Simulation summary

Within PBEsol, BaFe2Al9 [P6/mmm] is found to have a lattice constant a of 7.932 Å and a unit cell dimension c of 3.909 Å. In the lab, it shows a = 8.019, c = 3.935 Å (300 K, neutron powder diffraction).
A Pd_Ti center (6-fold site) in HfZrTi2O8 [Cm] (with 16.7% palladium) was studied in r2SCAN, where its lattice constant a equals 12.70 Å, its b equals 3.887 Å, its unit cell dimension c equals 6.778 Å, its average distance from the dopant site to its 6 nearest neighbors equals 2.008 Å and its change in cell volume per atom equals 0.561 %.